HSE06+D3(BJ) run on 3R-Lu2CCl2, +2% uniaxial strain along [1-100] finished: theoretical minimum direct band gap = 1.839 eV
HSE06 run on La2YCu3O6 (space group C2/m) finished: theoretical minimum direct band gap = 3.973 eV
LDA run on phosphorus trifluoride (space group No. 186), at 4 GPa finished: theoretical minimum direct band gap = 5.613 eV
HSE06 run on Pb4S3Te (space group C2/m), +1.5% uniaxial strain along [100] finished: theoretical minimum direct band gap = 1.008 eV, total energy per atom referenced to zero strain = 0.990 meV per atom, σ (uniaxial, tension positive) = 0.777 GPa
HSE06 run on PtF4 (space group I41md) finished: theoretical minimum direct band gap = 3.388 eV
PBEsol run on AsAuF6 (space group Fm-3m) (remark: doubtful: the gap is so narrow that the bands may be crossed or inverted) finished: theoretical minimum direct band gap = 0.117 eV
rev-vdW-DF2 run on Hf2SnSe6 (space group No. 12) finished: theoretical minimum direct band gap = 0.641 eV
LDA run on C12H16CdN2O8 (space group No. 12) finished: theoretical minimum direct band gap = 3.318 eV
HLE17 run on SnGe3Se4 (space group R-3m) finished: theoretical minimum direct band gap = 0.327 eV
HSE06+D3(BJ) run on C14H12O8S4 (space group No. 2), +1% uniaxial strain along [001] finished: theoretical minimum direct band gap = 1.593 eV, hole conductivity effective mass (directional harmonic mean) = 2.160 m_0
HSE06 run on SbGaO2Se (space group No. 99) finished: theoretical minimum direct band gap = 2.651 eV, median photon energy hν for optical transitions = 5.628 eV
revM06 run on C6H6N2O4S (space group Cc), +0.75% shear strain between [001] and [010] finished: theoretical minimum direct band gap = 5.724 eV
r2SCAN+D3(BJ)-ATM run on C4H6N2O4 (space group No. 2), at 2 GPa finished: theoretical minimum direct band gap = 3.413 eV
HSE06 run on LiBi2NbO6 (space group R3) finished: theoretical minimum direct band gap = 4.464 eV, hole conductivity effective mass (directional harmonic mean) = 2.362 m_0
LDA run on C6H3Cl3 (space group No. 15) finished: theoretical minimum direct band gap = 3.629 eV
r2SCAN+D3(BJ) run on Hf2Ti2SnS10 (space group No. 12) finished: theoretical minimum direct band gap = 0.908 eV
PBEsol run on Sr2Ca2AsBiO (space group No. 107), -3% biaxial strain in the (110) plane finished: theoretical minimum direct band gap = 0.709 eV
PBEsol run on ordered CuCNTe0.5Se0.5 (space group No. 156) finished: theoretical minimum direct band gap = 1.169 eV
LDA run on 2H-molybdenum ditelluride finished: theoretical minimum direct band gap = 0.983 eV [expt.: smallest direct gap 1.06 eV (spectroscopic ellipsometry)]
HSE06+D3 run on C18H10Cl2O2S2 (space group No. 2), at 1 GPa finished: theoretical minimum direct band gap = 2.007 eV [expt.: C18H10Cl2O2S2 (P-1) at ambient pressure: optical gap 2.08 eV (295 K, optical spectroscopy)]
evGW@r2SCAN run on C3H5NTe2 (space group No. 2) finished: theoretical minimum direct band gap = 4.445 eV
CAM-B3LYP run on Na2ScBiSe2S2 (space group No. 10) finished: theoretical minimum direct band gap = 5.195 eV
HISS run on Al3N2As (space group No. 155) finished: theoretical minimum direct band gap = 3.196 eV
HSE06 run on Sc2SeTe2 (space group No. 166) finished: theoretical minimum direct band gap = 1.790 eV
r2SCAN run on GaLuO3 (space group No. 10) finished: theoretical minimum direct band gap = 2.249 eV
HSE06 run on strontium oxide (space group No. 194), -2% biaxial strain in the (11-20) plane finished: theoretical minimum direct band gap = 4.607 eV, median photon energy hν for optical transitions = 10.74 eV, total energy per atom referenced to zero strain = 8.567 meV per atom, mean in-plane stress σ∥ (positive = tensile) = -4.111 GPa [expt.: unstrained SrO (NaCl structure, Fm-3m): smallest direct gap 5.79 eV (2 K, at X)]
HSE06 run on chalcopyrite silver indium telluride, +1% biaxial strain in the (100) plane finished: theoretical minimum direct band gap = 0.978 eV, total energy per atom referenced to zero strain = 0.899 meV per atom, mean in-plane stress σ∥ (positive = tensile) = 0.414 GPa [expt.: unstrained AgInTe2 (I-42d): smallest direct gap 1.12 eV (300 K, absorption)]
GLLB-SC run on WSSe (space group P-6m2), +0.5% biaxial strain in the (0001) plane finished: theoretical minimum direct band gap = 1.054 eV [expt.: WSSe (alloy, P63/mmc): optical gap 1.77 eV (1 layer, micro-photoluminescence peak)]
HSE06 run on ordered KSn2Se0.5S3.5 (space group No. 1), +1% biaxial strain in the (010) plane finished: theoretical minimum direct band gap = 2.869 eV
PBEsol run on chalcopyrite silver gallium telluride, at 0.5 GPa finished: theoretical minimum direct band gap = 0.305 eV [expt.: AgGaTe2 (I-42d) at ambient pressure: band gap 1.32 eV]
LDA run on RbTaBr6 (space group R-3m) (remark: doubtful: the result may owe much to the strain of another method's geometry) finished: theoretical minimum direct band gap = 1.996 eV
HSE06 run on cotunnite hafnium oxide, -1% uniaxial strain along [010] finished: theoretical minimum direct band gap = 4.805 eV, median photon energy hν for optical transitions = 10.57 eV [expt.: unstrained HfO2 (phase not stated): smallest direct gap 5.9 eV]